| Crystal | Space group | System | Theory | Remark | Result | experiment |
|---|---|---|---|---|---|---|
| orthorhombic cesium lead bromide | Pnma, orthorhombic | - | PBEsol | - | cell volume per atom 36.7 Å3/atom | volume 39.83 Å³/atom (diffraction) |
| alpha-germanium telluride | R3m, rhombohedral | -0.8% biaxial strain in the (0001) plane | MACE-MPA-0 (machine-learned potential) | - | cell volume per atom 28.4 Å3/atom | unstrained GeTe (Fm-3m): volume 27.16 Å³/atom (diffraction) |
| GaBP2 | P-4m2, tetragonal | - | GW (G0W0 from PBEsol) | - | calculated band gap E_g 1.10 eV | - |
| KInP2S7 | C2, monoclinic | -2.25% biaxial strain in the (001) plane | PBEsol | - | cell volume per atom 24.5 Å3/atom | unstrained KInP2S7 (C2): volume 24.74 Å³/atom (diffraction) |
| GeSc4Te7 | P-3m1, trigonal | -0.8% biaxial strain in the (0001) plane | LAK | - | harmonic average of the effective mass of holes over crystal directions 0.383 mₑ | - |
| Bi2SSeTe | - | two-dimensional crystal | PBE | doubtful | ionization potential (IP) 6.30 eV | - |
| KScSn2O6 | Amm2, orthorhombic | - | PBEsol | - | harmonic average of the effective mass of holes over crystal directions 1.562 mₑ | - |
| Ga2AlAs3 | P3m1, trigonal | - | SevenNet-l3i5 (machine-learned potential) | - | G_VRH 29.58 GPa; VRH Young's modulus 76.47 GPa; elastic modulus C11 105.4 GPa; elastic modulus C12 41.81 GPa; elastic modulus C13 36.31 GPa; elastic modulus C33 112.8 GPa | - |
| wurtzite Si0.5Ge0.5 | - | -3.6% uniaxial strain along [0001] | MACE-MPA-0 (machine-learned potential) | - | elastic strain energy 14.41 meV per atom; σ (uniaxial, tension positive) -5.833 GPa | - |
| GeSn2N4 | P21/m, monoclinic | - | PBE | - | d_min(N–first shell) 1.847 Å; longest center-to-vertex distance in the N coordination polyhedron 2.077 Å | - |
| rhombohedral KNbO3 | R3m | +2% uniaxial strain along [0001] | PET-MAD-S 1.6 (machine-learned potential) | - | cell volume per atom 13.3 Å3/atom | unstrained KNbO3 (P4mm): volume 12.98 Å³/atom (diffraction) |
| delta-vanadium nitride | - | - | PBEsol | - | D(E) averaged from about 0.2 eV below to about 0.2 eV above E_F 0.803 states/eV per atom; average v_F 4.430 10⁵ m/s | - |
| Ni2In3 | P-3m1, trigonal | +2% biaxial strain in the (0001) plane | PBE | doubtful | elastic strain energy 8.002 meV per atom | - |
| ScInSn | F-43m, cubic | on the lattice of ScAuSn | r2SCAN | - | calculated band gap E_g 0.00 eV | - |
| RuFeS4 | P2/m, monoclinic | - | LDA | doubtful | harmonic average of the effective mass of holes over crystal directions 0.850 mₑ | - |
| Ti3IrSi4 | Pm, monoclinic | -2.25% uniaxial strain along [100] | PBEsol | - | D(E) averaged from about 0.2 eV below to about 0.2 eV above E_F 0.624 states/eV per atom | - |